compound  symmetry  case  functional  result  expt.
CuZr3Te6  P31m, #157  compare: mixture  RPBE  volume in RPBE 40.01 Å³ per atom; formation energy in RPBE -0.780 eV per atom  -
LaPt3  Pm-3m  compare: elements  RPBE  volume in RPBE 19.44 Å³ per atom; formation energy in RPBE -0.824 eV per atom  volume = 16.91 Å³/atom (diffraction)
TiPdSb  F-43m, #216  compare: mixture  RPBE  volume in RPBE 20.83 Å³ per atom; formation energy in RPBE -0.467 eV per atom; largest moment on an atom in RPBE 0.69 μB  -
NaLiMg2Cl6  R3, #146  compare: mixture  RPBE  volume in RPBE 23.12 Å³ per atom; formation energy in RPBE -1.765 eV per atom  -
NiHg  Pm-3m, #221  compare: mixture  RPBE  volume in RPBE 16.15 Å³ per atom; formation energy in RPBE 0.379 eV per atom  NiHg (P4/mmm): volume = 13.98 Å³/atom (diffraction)
Pd2Cu2Zn3Sn  R-3m  compare: mixture  RPBE  volume in RPBE 15.44 Å³ per atom; formation energy in RPBE -0.254 eV per atom  -
SrCu  P63/mmc, #194  compare: elements  RPBE  volume in RPBE 33.15 Å³ per atom; formation energy in RPBE -0.120 eV per atom  -
TcAs  Pnma, #62  compare: mixture  RPBE  volume in RPBE 15.74 Å³ per atom; formation energy in RPBE -0.125 eV per atom  -
BaHF  P4/nmm, #129  compare: mixture  RPBE  volume in RPBE 19.09 Å³ per atom; formation energy in RPBE -2.053 eV per atom  -
BaCaPt  Pnma, #62  compare: mixture  RPBE  volume in RPBE 32.75 Å³ per atom; formation energy in RPBE -0.671 eV per atom  -